First-principles data

orthorhombic AgCuS (Cmcm)
functional: DFT-PBEsol
V/N: 17.6 Å^3/atom
observed: volume 18.00 Å³/atom (diffraction)

monoclinic P2Te3 (P2_1/c)
functional: PBE+D3(BJ)
V/N: 28.1 Å^3/atom